We ran SevenNet-0 (machine-learned potential) on trigonal IrLi₂NaH₆ (space group P3̄m1) and found that its formation enthalpy is -0.45 eV/atom.
When orthorhombic InGe₂Te₃ (space group Immm) is calculated with r²SCAN, the formation enthalpy is -0.11 eV/atom.
We ran LDA on C20H12N4S4 (space group C2/c) (remark: doubtful: it includes the strain energy of another functional's geometry) and found that its formation enthalpy is -0.02 eV/atom.
We ran SevenNet-l3i5 (machine-learned potential) on rhombohedral Ru₃PbBa₂O₉ (space group R3̄m) and found that its formation enthalpy is -1.48 eV/atom.
When cubic GaNiIrCd (space group F4̄3m) is calculated with PBEsol, the formation enthalpy is -0.10 eV/atom.
When triclinic C₁₆H₂₀Te₂ (space group P1̄) is calculated with HSE06+D3(BJ), the formation enthalpy is -0.03 eV/atom.
We ran PET-OMat-S (machine-learned potential) on trigonal SnCoFe (space group P3m1) and found that its formation enthalpy is 0.06 eV/atom.
We ran PET-MAD-S 1.6 (machine-learned potential) on triclinic Zn₂Ge₂AsP₂Sb (space group P1) and found that its formation enthalpy is -0.19 eV/atom.
When hexagonal SnY₂C (space group P6₃/mmc) is calculated with HSE06, the formation enthalpy is -0.68 eV/atom.
We ran r2SCAN+D3(BJ) on HfTiS4 (space group C2/m) and found that its formation enthalpy is -1.72 eV/atom.
We ran SevenNet-0 (machine-learned potential) on rhombohedral Ga₂CdO₄ (space group R3m) and found that its formation enthalpy is -1.64 eV/atom. Measurements on Ga2CdO4 (Fd-3m) find a formation enthalpy of -1356 kJ/mol, or -2.007 eV/atom (298 K, Kubaschewski's thermochemical tables).
When tetragonal ScY₄P₅ (space group I4/m) is calculated with PBEsol, the formation enthalpy is -1.63 eV/atom.
When cubic ordered Zn₀.₂₅Mg₀.₇₅S (space group P4̄3m) is calculated with PBEsol, the formation enthalpy is -1.13 eV/atom.
When cubic NbCoPb₂O₆ (space group Fm3̄m) is calculated with RPA@r2SCAN, the formation enthalpy is -1.77 eV/atom.
When tetragonal Ir₂TaMg (space group P4/mmm) is calculated with HSE06, the formation enthalpy is -0.65 eV/atom.
We ran HSE06 on tetragonal Pb₂Ag₆Ca (space group P4/mmm) and found that its formation enthalpy is -0.06 eV/atom.